Computed values

When ZnSb2O6 (P42/mnm) at ambient pressure is measured, the volume is 11.19 Å³/atom (diffraction). We ran GGA-PBEsol on ZnSb2O6 [C2/m] (at 5 GPa) and found that its cell volume per atom is 12 A^3/atom.